DFT results

Zr$_2$GeO$_6$ in P$\bar{3}$m1, No. 164
functional: rigid-ion Morse (force field)
V/N: 10.4 Å³ per atom

zinc-blende GaAs in F-43m
functional: GFN1-xTB (tight binding)
V/N: 24.1 Å³ per atom
measured: volume 22.59 Å³/atom (diffraction)

ordered Sn$_{0.1}$Si$_{0.4}$Ge$_{0.5}$ in R3m, No. 160, -2.25% biaxial strain parallel to (0001)
functional: MACE-MPA-0 (machine-learned potential)
V/N: 22.4 Å³ per atom

CaSnO3 in Amm2
functional: r²SCAN
V/N: 13.2 Å³ per atom
measured: CaSnO3 (Pm-3m): volume 10.97 Å³/atom (diffraction)

In$_2$GaPAs$_2$ in Cm, No. 8, +0.5% axial strain in the [001] direction
functional: GGA-PBEsol
V/N: 25.4 Å³ per atom

NiSi in Pmmn
functional: GGA-PBE
V/N: 11.7 Å³ per atom
measured: NiSi (Pnma): volume 12.10 Å³/atom (diffraction)

CdSn$_2$ZnO$_4$ in P4mm, No. 99
functional: PBE+D3(BJ)
V/N: 16.2 Å³ per atom

ordered Hf$_{0.5}$Ti$_{0.5}$N in Pmmn, No. 59, external pressure of 4.5 GPa
functional: PET-MAD-S 1.6 (machine-learned potential)
V/N: 10.3 Å³ per atom